CHGNet 0.3.0 (machine-learned potential) gives rhombohedral MnCu2SO6 [R3] a volume per atom of 9.9 Å^3/atom.
PBEsol predicts that 15R-zinc sulphide has a volume per atom of 19.2 Å^3/atom. In experiments on ZnS (R3m), the volume is 19.85 Å³/atom (15-layer polytype, diffraction).